[PET-OMat-S (machine-learned potential)] PdCoGeSi [Pmn21]: V/N = 14 Å³/atom
[ADP (force field)] intermetallic TaCu [Pm-3m], CsCl-type input structure: V/N = 16 Å³/atom
[r²SCAN] Cd2STe [P3m1], +2% biaxial strain in the (0001) plane: V/N = 31 Å³/atom
[GFN1-xTB (tight binding)] Sn₄Ge₇Si [P3m1], biaxial ε∥ = -1.6%, (0001) plane: V/N = 26 Å³/atom
[r²SCAN] B1 MgSe: V/N = 20 Å³/atom
[r²SCAN] niobium silicide NbSi₂ [Cmcm]: V/N = 15 Å³/atom; vs measured: NbSi2 (P6222): volume = 14.60 Å³/atom (diffraction)
[EAM (force field)] intermetallic CoCu₃Al₈ [C2], biaxial ε∥ = +1.5%, (001) plane: V/N = 16 Å³/atom
[GGA-PBEsol] strontium aluminum germanide SrAlGe [P-6m2]: V/N = 25 Å³/atom
[GGA-PBE] 27R-SiC [R3m], -1.5% uniaxial strain along [1-100]: V/N = 10 Å³/atom; vs measured: unstrained SiC (27-layer polytype, R3m): volume = 10.34 Å³/atom (diffraction)
[GGA-PBE] zirconium titanium nitride Zr₃TiN₄ [P4/mmm], biaxial ε∥ = +0.75%, (001) plane: V/N = 12 Å³/atom
[rigid-ion Morse (force field)] MgZnO2 [P4/mmm]: V/N = 9 Å³/atom
[PET-MAD-S 1.6+D3(BJ) (machine-learned potential)] ScTaO4 [P-4m2]: V/N = 10 Å³/atom
[r2SCAN+rVV10] SiGe7 [P-43m]: V/N = 22 Å³/atom
[LDA] SnSi3C2Ge2 [Cm]: V/N = 16 Å³/atom
[optB88-vdW] Cd₃STe₂ [Cm], at a pressure of 0.5 GPa: V/N = 32 Å³/atom
[GGA-PBE] lanthanum lead titanium oxide La₂PbTiO₆ [R-3], biaxial ε∥ = +1.2%, (0001) plane: V/N = 16 Å³/atom
[GGA-PBEsol] LaAlSi₂O₇ [C2]: V/N = 12 Å³/atom
[PET-MAD-S 1.6 (machine-learned potential)] La2TiO5 [Pnma], -1% biaxial strain in the (001) plane: V/N = 15 Å³/atom; vs measured: unstrained La2TiO5 (Pnma): volume = 15.46 Å³/atom (293 K, diffraction)
[r²SCAN] Zn₅SSe₂Te₂ [Imm2], -0.8% axial strain in the [100] direction: V/N = 24 Å³/atom
[PET-MAD-S 1.6+D3(BJ) (machine-learned potential)] Sr2SeSO2 [Cc], +1% biaxial strain in the (001) plane: V/N = 21 Å³/atom
[GGA-PBE] cadmium cobalt oxide CdCo₃O₄ [Pm] (remark: not the ground state): V/N = 13 Å³/atom
[GGA-PBE] intermetallic RuAu₄ [R-3m], biaxial ε∥ = -0.75%, (0001) plane: V/N = 17 Å³/atom
[GGA-PBE] Co₂NiPAs₂ [Cmc2₁]: V/N = 13 Å³/atom
[r²SCAN] tin selenide SnSe [Pm-3m]: V/N = 25 Å³/atom; vs measured: SnSe (Fm-3m): volume = 27.27 Å³/atom (diffraction)